DFT results

SiGe [I-4m2] by MACE-MPA-0 (machine-learned potential) → volume 17.3 Å³ per atom
Ge3P4 [I-43d] by DFT (PBEsol) → volume 19.7 Å³ per atom
BaPtSb [P-6m2] by DFT (PBE) → volume 30.4 Å³ per atom
Ni6HfGe3Si3 [P-6m2, hexagonal] by DFT (PBEsol) → volume 12.5 Å³ per atom
L12 Pt3Ti [Pm-3m, cubic], ε_biax = +0.5% in the (110) plane by MEAM (force field) → volume 15.4 Å³ per atom; vs lab value: unstrained Pt3Ti (Pm-3m): volume = 14.80 Å³/atom (diffraction)
t-hafnium oxide, ε_biax = +3% in the (001) plane by rSCAN → volume 11.4 Å³ per atom; vs lab value: unstrained HfO2 (P21/c): volume = 11.53 Å³/atom (diffraction)
Li2MgHg [Fm-3m] by DFT-LDA → volume 16.5 Å³ per atom
AuMg3 [P63/mmc, hexagonal], ε_biax = -0.8% in the (0001) plane by SevenNet-l3i5 (machine-learned potential) → volume 20.3 Å³ per atom; vs lab value: unstrained AuMg3 (P63/mmc): volume = 19.72 Å³/atom (diffraction)